| Compound | Space group | System | Theory | Remark | Highest zone-center phonon frequency [cm-1] | observed |
|---|---|---|---|---|---|---|
| TiPtS2Se2 | P3m1 | -3% uniaxial strain along [1-100], other dimensions held | rVV10 | without LO-TO splitting | 324 | - |
| InAl₆Sb₃As₄ | C2/m, #12 | pressure: 4 GPa | MACE-MPA-0 (machine-learned potential) | without LO-TO splitting | 262 | - |
| Pb₇STe₆ | R-3m, #166 | - | MACE-MPA-0 (machine-learned potential) | without LO-TO splitting | 202 | - |
| InGaPSb | P3m1, #156 | - | r2SCAN | without LO-TO splitting | 312 | - |
| Ca3GaN | Pm-3m | - | r2SCAN | without LO-TO splitting | 310 | - |
| NaIrS₂ | R-3m, #166 | - | PET-MAD-S 1.6+D3(BJ) (machine-learned potential) | without LO-TO splitting | 333 | - |
| SiGe | P21 | -3% uniaxial strain along [100] | PBEsol | without LO-TO splitting | 484 | Si0.5Ge0.5 (diamond-type random alloy, Fd-3m): highest zone-centre phonon 490 cm⁻¹ (film, 300 K, Raman scattering) |
| Ca₃Cd₂Cu₂As₄ | P-3m1, #164 | under biaxial strain of -1.5% in the (11-20) plane | PET-MAD-S 1.6+D3(BJ) (machine-learned potential) | without LO-TO splitting | 242 | - |
| LaHg3Al | I4mm | on the lattice of LaZn3Al | PBEsol | without LO-TO splitting | 441 | - |
| In2Ga2PAs3 | P3m1 | at 4 GPa | PET-MAD-S 1.6 (machine-learned potential) | without LO-TO splitting | 346 | - |
| InAl₄N₄As | R3m, #160 | - | PBEsol | without LO-TO splitting | 747 | - |
| chalcopyrite CuGaSe2 | I-42d | +1.6% uniaxial strain along [100] | CHGNet 0.3.0+D3(BJ) (machine-learned potential) | without LO-TO splitting | 212 | unstrained CuGaSe2 (I-42d): highest zone-centre phonon 257 cm⁻¹ (polarised infrared reflectivity) |
| zincblende MgTe | - | with the lattice vectors of MnTe | PET-OMat-S (machine-learned potential) | without LO-TO splitting | 246 | unstrained MgTe (phase not stated): zone-centre TO phonon 235 cm⁻¹ (300 K, Raman spectroscopy) |
| Ta₃AlC₂ MAX phase | - | +1% axial strain in the [0001] direction | PBEsol | without LO-TO splitting | 704 | - |
| CdI2-type GeI2 | P-3m1 | - | rVV10 | without LO-TO splitting | 162 | - |
| PbLaAgSeTe₂ | Cmcm, #63 | - | r2SCAN | without LO-TO splitting | 147 | - |